Within GGA-PBEsol, tungsten-site tantalum (site 1 of 2) in orthorhombic Ir₂W₃Ti₃ (Pmm2, No. 25) (8.33% Ta doping) is found to have a density of electronic states g(E) within roughly 0.4 eV on either side of the Fermi level of 0.710 states/eV per atom.
Within GGA-PBE, orthorhombic Ti₄NbTaHf₂O₁₆ (Imm2, No. 44) (remark: doubtful: it includes the strain energy of another functional's geometry) is found to have an enthalpy of mixing ΔH_mix from the Cmm2 end members HfNbTi₂O₈ and HfTaTi₂O₈ of -2.861 meV/atom.
Within r²SCAN, a freestanding sheet of CdI2-type HfS₂ (4-layer-thick film) is found to have a valence band maximum below the vacuum level of 6.6 eV.
Within GGA-PBE, monoclinic NbInO₄ (001) (film thickness 10.4 Å) is found to have a valence band maximum below the vacuum level of 6.7 eV.
MgZnGe2O6 (C2/c) was studied in MACE-MPA-0 (machine-learned potential), where its E_f equals -2.0 eV/atom.
trigonal Pb₃Ge₂Si (P3m1, No. 156) was studied in r²SCAN, where its density of electronic states g(E) within roughly 0.4 eV on either side of the Fermi level equals 0.140 states/eV per atom.
monoclinic PdCoGe₂ (001) (P2₁, No. 4) (film thickness 14.6 Å) was studied in MACE-MPA-0 (machine-learned potential), where its surface energy per unit area equals 0.9 J m⁻².
Within LDA, a freestanding sheet of trigonal PbAl₂GeI₂ (P3m1, No. 156) (2-layer-thick film) is found to have a density of electronic states g(E) within roughly 0.2 eV on either side of the Fermi level of 0.323 states/eV per atom.
Within r²SCAN, magnesium-site antimony (site 2 of 2) in rhombohedral Zn₃Mg₂S₅ (R3m, No. 160) (on 1 of 8 sublattice sites) is found to have a length of lattice vector a of 3.882 Å, a c-axis lattice parameter of 48.59 Å, an average nearest-neighbor distance at the 4-coordinate dopant site of 2.709 Å and a per-atom volume change ΔV/V0 of 1.673 %.
tetragonal ZrHfSrBaO₆ (I4̄, No. 82) was studied in MACE-MPA-0 (machine-learned potential), where its average volume per atom equals 15 Å³/atom.
Within HSE06@PBE, orthorhombic Al₅NP₄ (100) (Imm2, No. 44) (film thickness 5.6 Å) is found to have a calculated band gap of 1.2 eV.
tetragonal Al₄CuRu (I422, No. 97) was studied in PET-OMAD-S (machine-learned potential), where its frequency of the lowest Γ-point optical mode (negative values denote imaginary frequencies) equals 142.1 1/cm.
hexagonal NiCo (112̄0) (P6̄m2, No. 187) (film thickness 8.6 Å) was studied in r²SCAN, where its density of electronic states g(E) within roughly 0.2 eV on either side of the Fermi level equals 0.959 states/eV per atom, its spin polarization near the Fermi level equals -77.57 % and its largest atomic spin magnetic moment equals 2.093 μ_B.
Within LDA, trigonal Cd₂SeTe (112̄0) (P3m1, No. 156) (film thickness 4.5 Å) is found to have a valence band maximum below the vacuum level of 5.8 eV.
Within GGA-PBEsol, the neutral lithium interstitial in tetragonal Al₃BN₄ (P4̄2m, No. 111) (32-atom simulation cell, +2.4% equibiaxial strain parallel to (001)) is found to have a M_tot per cell of 0.969 μ_B and a largest atomic spin magnetic moment of 0.162 μ_B.
orthorhombic GaLi₂ (010) (Cmcm, No. 63) (film thickness 9.4 Å) was studied in PET-OMAD-S (machine-learned potential), where its surface energy per unit area equals 1.2 J m⁻².
Within MACE-MPA-0 (machine-learned potential), orthorhombic Co₂CSe (Pmn2₁, No. 31) (remark: without LO-TO splitting) is found to have a highest-frequency Γ mode without LO–TO splitting of 430 1/cm.
Within GGA-PBEsol, trigonal In₃Ni₂ (P3̄m1, No. 164) is found to have an average volume per atom of 17 Å³/atom. When it is measured, the volume is 17.65 Å³/atom (diffraction).
Within MACE-MPA-0+D3(BJ) (machine-learned potential), Zn substituting for Al in AlBNP (P3m1) (1 in 9) is found to have an energy of substitution of 3.3 eV.
monoclinic Zn₃MgO₄ (010) (Cm, No. 8) (film thickness 6.5 Å) was studied in rigid-ion Morse (force field), where its surface energy per unit area equals 1.3 J m⁻².
A freestanding sheet of Al₄Te₂SeS was studied in revPBE+D3 (remark: doubtful), where its valence band maximum below the vacuum level equals 4.7 eV.
Within HSE06@PBE, orthorhombic SnPb₂Se₂Te (010) (Imm2, No. 44) (film thickness 12.4 Å) is found to have a calculated band gap of 1.0 eV.
A neutral tellurium-site vacancy (6-fold site) in a sheet of GeBi₂Se₂Te₂ (pure-element reservoirs, 28-atom supercell) was studied in MACE-MPA-0 (machine-learned potential), where its E_form equals 1.4 eV.
Neutral antisite antimony on the bismuth sublattice (next to 1 Se and 5 Te) in a sheet of Bi₃SbSeSTe₄ (pure-element reservoirs, 20-atom supercell) was studied in r²SCAN+rVV10 (remark: doubtful: it includes the strain energy of another functional's geometry), where its E_form equals 0.3 eV.